Computed values

With PET-MAD-S 1.6 (machine-learned potential), we obtain for tetragonal Hf<sub>3</sub>ZrO<sub>8</sub> (P-4m2) a volume per atom of 11.2 A^3/atom. Calculations on tetragonal Ga<sub>3</sub>Al<sub>2</sub>As<sub>3</sub>Sb<sub>2</sub> (I-4m2) with PET-OMat-S (machine-learned potential) yield a volume per atom of 26.2 A^3/atom. Calculations on tetragonal CaCu<sub>2</sub>O<sub>2</sub> (I4<sub>1</sub>/amd) (-2% biaxial strain in the (001) plane) with PET-OMat-S+D3(BJ) (machine-learned potential) yield a volume per atom of 12.4 A^3/atom. Calculations on Cu2ZnSnS4 (I-42m) (+1.6% biaxial strain in the (001) plane) with CHGNet 0.3.0 (machine-learned potential) yield a volume per atom of 20.4 A^3/atom. As measured, unstrained Cu2ZnSnS4 (I-4) has a volume of 20.02 Å³/atom (293 K, diffraction). With DFT-PBEsol, we obtain for In2Ga3AlP6 (Cm) (at 6 GPa) a volume per atom of 18.6 A^3/atom. With PBE+D3(BJ), we obtain for orthorhombic Mo<sub>3</sub>VS<sub>8</sub> (Pmm2) (-0.5% biaxial strain in the (010) plane) a volume per atom of 16.8 A^3/atom. Calculations on thortveitite-type indium germanate (at 6 GPa) with PET-OMAD-S (machine-learned potential) yield a volume per atom of 12.5 A^3/atom. In experiments on In2Ge2O7 (C2/m) at ambient pressure, the volume is 12.54 Å³/atom (diffraction). With DFT (LDA), we obtain for InGa4P4Sb (R3m) a volume per atom of 22.3 A^3/atom. Calculations on trigonal Hg<sub>2</sub>Mg<sub>2</sub>S<sub>3</sub>Se (P3m1) with DFT-PBE yield a volume per atom of 25.9 A^3/atom. Calculations on MnP-type nickel monosilicide (-1% biaxial strain in the (001) plane) with GFN1-xTB (tight binding) (remark: doubtful: it relaxed to a cell whose proportions differ from the given one's by over 8%) yield a volume per atom of 13.8 A^3/atom. Measurements on unstrained NiSi (Pnma) find a volume of 12.15 Å³/atom (diffraction). Calculations on orthorhombic RhCu<sub>3</sub> (Cmme) with PET-OMat-S (machine-learned potential) yield a volume per atom of 12.7 A^3/atom. With PBE+D3, we obtain for monoclinic Hg<sub>3</sub>S<sub>2</sub>Te (C2) (+1.2% biaxial strain in the (100) plane) a volume per atom of 27.1 A^3/atom. With PET-OMat-S (machine-learned potential), we obtain for rhombohedral LFP (LiFePO<sub>4</sub>) (R-3) (remark: not the ground state) a volume per atom of 11.9 A^3/atom. Measurements on LiFePO4 (Pnma) find a volume of 10.39 Å³/atom (293 K, diffraction). With DFT (LDA), we obtain for monoclinic AgBiO<sub>2</sub> (C2/m) (-1.2% uniaxial strain along [001]) a volume per atom of 17.4 A^3/atom. Calculations on γ-titanium monohydride (P4<sub>2</sub>/mmc) with PBE+rVV10L yield a volume per atom of 9.9 A^3/atom. Calculations on MnCoSi (P63/mmc) with PET-OMat-S (machine-learned potential) yield a volume per atom of 11.3 A^3/atom. When MnCoSi (Pnma) is measured, the volume is 12.34 Å³/atom (diffraction). Calculations on Hf2ZrTiO8 (P-42m) (-2% uniaxial strain along [110]) with DFT-PBEsol yield a volume per atom of 10.6 A^3/atom. With PET-OMAD-S (machine-learned potential), we obtain for trigonal In<sub>2</sub>PAs (P3m1) a volume per atom of 26.8 A^3/atom. Calculations on trigonal Co<sub>2</sub>OTe (P3m1) (+2.4% uniaxial strain along [11-20]) with DFT-PBEsol yield a volume per atom of 14.7 A^3/atom. With DFT-PBE, we obtain for cubic LiPt<sub>2</sub> (Fd-3m) a volume per atom of 17.1 A^3/atom. In the lab, it shows a volume of 18.29 Å³/atom (diffraction). Calculations on trigonal Al<sub>2</sub>NP (P3m1) with DFT-PBEsol yield a volume per atom of 14.9 A^3/atom. With DFT-PBE, we obtain for zinc-blende GaN (F-43m) (+1.2% biaxial strain in the (110) plane) a volume per atom of 12.1 A^3/atom. In experiments on unstrained GaN (P63mc), the volume is 11.52 Å³/atom (diffraction). Calculations on cubic Li3Bi (Fm-3m) with DFT-PBEsol yield a volume per atom of 18.3 A^3/atom. Calculations on tetragonal KCo<sub>2</sub>SbAs (I4mm) (-1.5% uniaxial strain along [001]) with DFT (LDA) yield a volume per atom of 19.5 A^3/atom.